Calculated properties

compound, symmetry, system, theory, remark, V/N [A^3/atom], measured
tetragonal Mg4Mo2N, No. 139, -, r²SCAN, -, 17.3, -
C10H14O4Ni, P-1, -, rVV10, -, 8.7, -
A15 V3Sb, -, -, PET-MAD-S 1.6 (machine-learned potential), -, 14.8, volume 15.07 Å³/atom (diffraction)
tetragonal Mg2BeZn2Te5, No. 119, -0.8% uniaxial strain along [110], GGA-PBEsol, -, 28.6, -
Ba2YAgO4, P4/mmm, at 5 GPa, rSCAN, -, 19.0, -
hexagonal SrAgZn, No. 189, -, r2SCAN+SOC, -, 24.7, -
TaTi2C2, P63/mmc, -, PET-OMat-S (machine-learned potential), -, 12.8, -
MgHg2Zn2Te5, F222, -, GGA-PBEsol, doubtful: it relaxed to a cell whose proportions differ from the given one's by over 8%, 31.6, -
B2NP, Pmn21, -, WC, -, 8.6, -
tetragonal PtZn3, No. 139, -, r²SCAN, -, 13.9, -
monoclinic NbSn2PtTe8, No. 10, -, rev-vdW-DF2, -, 29.4, -
monoclinic MoSe2, No. 12, at 1 GPa, GFN1-xTB (tight binding), doubtful: it relaxed to a cell whose proportions differ from the given one's by over 8%, 19.8, -